Computed values

When aluminum is calculated with PW91, the density of states within about 0.2 eV of the Fermi level is 0.389 states/eV per atom, the mean Fermi velocity is 15.01 10⁵ m/s, the Drude plasma energy (mean over directions) is 12.52 eV and the resistivity times mean free path, ρλ (mean over directions) is 4.985 10⁻¹⁶ Ω m². Measurements on Al (Fm-3m) find a plasma energy of 14.8 eV and a product of resistivity and mean free path of 7.6 10⁻¹⁶ Ω m² (single crystal, by Fuchs' model, residual resistivity against thickness).

When B11 ZrAg is calculated with RPBE, the density of states within about 0.2 eV of the Fermi level is 0.592 states/eV per atom and the mean Fermi velocity is 4.721 10⁵ m/s.

When rock-salt ZrC (space group Fm-3m) (at 6 GPa) is calculated with PBE, the density of states within about 0.2 eV of the Fermi level is 0.151 states/eV per atom, the mean Fermi velocity is 5.641 10⁵ m/s, the shear modulus (Hill average) is 173.8 GPa, the Young's modulus (Hill average) is 422.3 GPa, the elastic constant C11 is 515.0 GPa and the elastic constant C12 is 113.0 GPa. In experiments on ZrC (B1, Fm-3m) at ambient pressure, the shear modulus is 178 GPa (300 K). In experiments on ZrC (Fm-3m) at ambient pressure, the Young's modulus is 400 GPa (298 K) and the C11 is 472 GPa (single crystal, 298 K, carbon-deficient, ZrC0.89 to ZrC0.94). In experiments on ZrC (rock salt, Fm-3m) at ambient pressure, the C12 is 98.7 GPa (single crystal).

We ran PBE on AgAl4 (space group I4/mmm) and found that its density of states within about 0.2 eV of the Fermi level is 0.335 states/eV per atom.

We ran RPBE on TiMoN (space group P3m1) and found that its density of states within about 0.2 eV of the Fermi level is 0.434 states/eV per atom and its mean Fermi velocity is 4.656 10⁵ m/s.

When beta-CuPd is calculated with PBEsol (remark: doubtful), the density of states within about 0.2 eV of the Fermi level is 0.705 states/eV per atom.

When LiMgRhSn (space group F4̄3m) is calculated with PBEsol, the density of states within about 0.2 eV of the Fermi level is 0.411 states/eV per atom, the mean Fermi velocity is 7.781 10⁵ m/s, the shear modulus (Hill average) is 47.64 GPa, the Young's modulus (Hill average) is 123.0 GPa, the elastic constant C11 is 129.8 GPa and the elastic constant C12 is 82.08 GPa.

When ScPt₂ (space group Fd3̄m) (lattice fixed to that of ScNi₂) is calculated with LDA, the density of states within about 0.2 eV of the Fermi level is 0.740 states/eV per atom.

We ran PBEsol on RuCuTi₂ (space group P4/mmm) and found that its density of states within about 0.2 eV of the Fermi level is 0.954 states/eV per atom, its mean Fermi velocity is 2.691 10⁵ m/s, its shear modulus (Hill average) is 66.00 GPa, its Young's modulus (Hill average) is 176.6 GPa, its elastic constant C11 is 278.6 GPa and its elastic constant C12 is 148.9 GPa.

When HfRhCoAl (space group P4mm) is calculated with r2SCAN, the density of states within about 0.2 eV of the Fermi level is 0.525 states/eV per atom and the mean Fermi velocity is 3.749 10⁵ m/s.

We ran r2SCAN on AuCu3-type YIn3 (space group Pm-3m) and found that its density of states within about 0.2 eV of the Fermi level is 0.421 states/eV per atom, its mean Fermi velocity is 7.548 10⁵ m/s, its Drude plasma energy (mean over directions) is 6.541 eV and its resistivity times mean free path, ρλ (mean over directions) is 10.96 10⁻¹⁶ Ω m².

We ran PBE on Ti₃W₃Al₂ (space group R32) and found that its density of states within about 0.2 eV of the Fermi level is 1.127 states/eV per atom.

We ran PBEsol on cubic Laves phase SrIr₂ and found that its density of states within about 0.2 eV of the Fermi level is 1.018 states/eV per atom, its Drude plasma energy (mean over directions) is 3.365 eV and its resistivity times mean free path, ρλ (mean over directions) is 13.36 10⁻¹⁶ Ω m².

We ran PBE on CsIn (space group Fd3̄m) (remark: doubtful) and found that its density of states within about 0.2 eV of the Fermi level is 0.333 states/eV per atom.

We ran WC on RhGa3 (space group Pm-3m) (on the lattice of RhAl3) and found that its density of states within about 0.2 eV of the Fermi level is 0.531 states/eV per atom.

When Nb₂RuCu (space group I4/mmm) is calculated with WC, the density of states within about 0.2 eV of the Fermi level is 0.766 states/eV per atom and the mean Fermi velocity is 4.533 10⁵ m/s.

When rutile iridium oxide (pressurized to 9 GPa) is calculated with PBEsol, the density of states within about 0.2 eV of the Fermi level is 0.454 states/eV per atom, the shear modulus (Hill average) is 95.47 GPa, the Young's modulus (Hill average) is 262.1 GPa, the elastic constant C11 is 364.0 GPa, the elastic constant C12 is 332.7 GPa and the elastic constant C13 is 259.9 GPa.

We ran PBEsol on D019 ZrNi3 (space group P63/mmc) and found that its density of states within about 0.2 eV of the Fermi level is 0.263 states/eV per atom.

We ran PBEsol on Ag (space group Fm-3m) (at 4.5 GPa) (remark: doubtful) and found that its density of states within about 0.2 eV of the Fermi level is 0.258 states/eV per atom.

When rock-salt zirconium nitride is calculated with PBE, the density of states within about 0.2 eV of the Fermi level is 0.337 states/eV per atom, the mean Fermi velocity is 10.15 10⁵ m/s, the shear modulus (Hill average) is 149.8 GPa, the Young's modulus (Hill average) is 374.5 GPa, the elastic constant C11 is 529.7 GPa and the elastic constant C12 is 110.5 GPa. Experimentally, ZrN (Fm-3m) has a shear modulus of 153 GPa (rock salt, average shear modulus), a Young's modulus of 500 GPa (cubic), a C11 of 471 GPa (rock salt) and a C12 of 88 GPa (295 K, neutron scattering).

We ran LDA on ZrTaC₂ (space group P4/mmm) and found that its density of states within about 0.2 eV of the Fermi level is 0.285 states/eV per atom and its mean Fermi velocity is 7.350 10⁵ m/s.

We ran optB88-vdW on LaZn₅ (space group P6/mmm) and found that its density of states within about 0.2 eV of the Fermi level is 0.413 states/eV per atom.

We ran LDA on AlB2-type yttrium diboride (uniaxial strain ε = +1% along [112̄0]) and found that its density of states within about 0.2 eV of the Fermi level is 0.333 states/eV per atom, its mean Fermi velocity is 5.895 10⁵ m/s, its energy relative to the unstrained cell is 1.326 meV/atom and its uniaxial stress, positive in tension is 3.621 GPa.

We ran r2SCAN on Ti₃AlC (space group Pm3̄m) and found that its density of states within about 0.2 eV of the Fermi level is 0.560 states/eV per atom, its Drude plasma energy (mean over directions) is 3.155 eV and its resistivity times mean free path, ρλ (mean over directions) is 16.32 10⁻¹⁶ Ω m².